Simulation summary

CoMoTeO6 (P2_12_12) was studied in r²SCAN+rVV10, where its site magnetic moment (max.) equals 2.53 μ_B, its saturation magnetisation μ_0M_s equals 0.00 T and its min(E_non-FM) − E_FM equals -8 meV per magnetic atom. As measured, CoMoTeO6 (P21212) has an ordered moment of 3.444 μB (single crystal, for Co, 5 K, single-crystal neutron diffraction).

Within HSE06, CuMnO3 (P-1) is found to have a site magnetic moment (max.) of 2.56 μ_B, a saturation magnetisation μ_0M_s of 0.48 T and a min(E_non-FM) − E_FM of 6 meV per magnetic atom.